Calculated properties

rhombohedral AuSbAsBr (R3m, No. 160) (constrained to the AuSbAsI lattice) was studied in TPSS, where its electronic density of states near the Fermi level (within about 0.2 eV) equals 0.675 states/eV per atom and its Fermi velocity averaged over the Fermi surface equals 4.697 10⁵ m/s.
hexagonal Pt3Ni3GeSi2 (P-6, No. 174) was studied in PET-OMat-S (machine-learned potential), where its minimum optical phonon frequency ω_min at the Γ point (imaginary modes negative) equals 78.58 cm⁻¹.
Within CHGNet 0.3.0 (machine-learned potential), Pd is found to have an isotropic shear modulus μ (Hill approximation) of 30.65 GPa, a VRH Young's modulus of 86.47 GPa, an elastic tensor component C11 of 183.0 GPa, an elastic tensor component C12 of 150.3 GPa, an elastic tensor component C44 of 46.63 GPa and a ν_VRH of 0.411. When it is measured, the shear modulus is 43 GPa (polycrystal, 298 K, coarse-grained, ultrasonic), the Young's modulus is 117 GPa (cold worked), the C11 is 234.1 GPa (0 K, low-temperature limit), the C12 is 176.04 GPa (single crystal, 300 K), the C44 is 71.2 GPa (0 K, adiabatic) and the Poisson's ratio is 0.39 (296 K, annealed).
Within PBEsol, rhombohedral MgZn5Se6 (R3, No. 146) is found to have a theoretical smallest direct gap of 1.418 eV.
rhombohedral ordered Sb2Se0.5Te2.5 (R-3m, No. 166) (biaxially strained by -0.75% in the (001) plane) was studied in PBE+D3(BJ), where its strain perpendicular to the (001) plane equals 0.732 %.
cubic NiFe (Pm-3m, No. 221) was studied in PBEsol, where its formation enthalpy equals 0.1 eV atom⁻¹.
Within WC, β-quartz SiO2 ((10-10) in-plane biaxial strain of +2.4%, no out-of-plane cell relaxation) (remark: doubtful) is found to have a reciprocal of the direction-averaged inverse hole effective mass of 2.622 mₑ.
Within PBE+D3(BJ), tetragonal PbZrO2Br2 (P4mm, No. 99) is found to have a theoretical smallest direct gap of 2.168 eV.
Within MACE-MPA-0 (machine-learned potential), monoclinic ordered Mg0.5Zn0.5S (Cm, No. 8) (biaxially strained by +1.2% in the (001) plane) is found to have an E_strained − E_unstrained of 2.162 meV/atom and a ⟨σ_∥⟩ (tension positive) of 1.310 GPa.
cubic SrTiO3 (Pm-3m, No. 221) was studied in LDA+U, where its theoretical smallest direct gap equals 2.376 eV. Experiment gives it a smallest direct gap of 3.75 eV (perovskite, ellipsometry).
tetragonal Pb2AlNbO6 (P4/mmm, No. 123) was studied in MACE-MPA-0 (machine-learned potential), where its minimum optical phonon frequency ω_min at the Γ point (imaginary modes negative) equals -99.77 cm⁻¹.
tetragonal Sr2NbTiO6 (P4/mmm, No. 123) (biaxially strained by -1.5% in the (001) plane) was studied in PBE, where its electronic density of states near the Fermi level (within about 0.2 eV) equals 0.185 states/eV per atom.
Within PBE, tetragonal Na2CaNI (P4/mmm, No. 123) (under uniaxial strain of +3% in the [100] direction) is found to have a cell volume per atom of 24 Å3/atom.
Within PBE+U, RbBaNiO3 (Cmce) is found to have a magnetization M of 0.0 μ_B/atom.
orthorhombic CsPbCl2I (Pmmm, No. 47) was studied in PET-MAD-S 1.6 (machine-learned potential) (remark: without LO-TO splitting), where its highest optical phonon frequency at Γ equals 191 cm⁻¹.
Within PBE, delafossite LaCuO2 (biaxially strained by -1.5% in the (0001) plane) is found to have a theoretical smallest direct gap of 2.604 eV.
Within MACE-MPA-0 (machine-learned potential), monoclinic HfTaMoSi6 (P2, No. 3) is found to have an isotropic shear modulus μ (Hill approximation) of 128.1 GPa, a VRH Young's modulus of 320.7 GPa, a ν_VRH of 0.252, an isotropic aggregate V_P of 7.021 km/s, a polycrystalline shear wave velocity of 4.042 km/s and a Θ_D (elastic) of 545.7 K.
Within PBEsol, cubic Y2Mn2O7 (Fd-3m, No. 227) (biaxially strained by -1% in the (110) plane) is found to have a magnetization M of 0.5 μ_B/atom. Experiment gives unstrained Y2Mn2O7 (Fd-3m) a saturation moment per atom of 0.4818 μB (powder, 5 K, magnetization versus field).
rhombohedral Al7As4Sb3 (R3m, No. 160) was studied in LDA, where its reciprocal of the direction-averaged inverse hole effective mass equals 0.273 mₑ.
hexagonal BiBr3 (P6322, No. 182) (biaxially strained by -3% in the (0001) plane) was studied in LDA, where its cell volume per atom equals 31 Å3/atom. As measured, unstrained BiBr3 (C2/m) has a volume of 36.37 Å³/atom (diffraction).
Within PET-OMAD-S (machine-learned potential), orthorhombic AlB3N4 (Pmm2, No. 25) (remark: doubtful: it includes the strain energy of another functional's geometry) is found to have a formation enthalpy of -0.9 eV atom⁻¹.
orthorhombic ZrTaSi4 (F222, No. 22) was studied in PET-OMAD-S (machine-learned potential) (remark: without LO-TO splitting), where its highest optical phonon frequency at Γ equals 403 cm⁻¹.
Within PBEsol, tetragonal KCuVN2 (P-4m2, No. 115) (+2% [110] uniaxial strain, lateral dimensions fixed) is found to have an electronic density of states near the Fermi level (within about 0.2 eV) of 0.386 states/eV per atom, a spin polarization near E_F of 54.94 %, a largest atomic spin magnetic moment of 0.905 μ_B, an E_strained − E_unstrained of 3.721 meV/atom and a σ_uniaxial (tensile > 0) of 4.297 GPa.
orthorhombic LiLaGeP2 (Pmmm, No. 47) was studied in PBE, where its formation enthalpy equals -0.7 eV atom⁻¹.